Calculated properties

ordered MoS1.25Se0.75 [P3m1], -1% biaxial strain parallel to (0001) / HSE06@PBE / theoretical lowest direct bandgap 1.338 eV
In3GaSe3S [P3m1], at p = 2 GPa / PBEsol+D3 / theoretical lowest direct bandgap 0.430 eV
Si3GeN4SeO [P1], +1.5% biaxial strain in the (100) plane, other dimensions held / PBE0@PBE / theoretical lowest direct bandgap 5.690 eV
In2Al5PAs6 [Cm] / HSE06@PBE / theoretical lowest direct bandgap 1.933 eV
anti-Ruddlesden-Popper Ca4Sb2O [I4/mmm], -3% biaxial strain parallel to (001) / PBE0@PBE / theoretical lowest direct bandgap 2.571 eV
Zr2N2O [P2_1/m], initial symmetry P21/m / HSE06+D3(BJ)-ATM / theoretical lowest direct bandgap 2.528 eV
alpha-Si3N4, -1.2% biaxial strain parallel to (0001) / GFN1-xTB (tight binding) / theoretical lowest direct bandgap 4.995 eV [measured: unstrained Si3N4 (P31c): optical gap = 5.6 eV (powder, diffuse reflectance edge)]
h-BN [P63/mmc], at 1 GPa / GW (G0W0 from PBE) / theoretical lowest direct bandgap 4.808 eV [measured: BN (hexagonal (layered), P63/mmc): smallest direct gap = 6.42 eV (film, 300 K, photocurrent excitation spectroscopy)]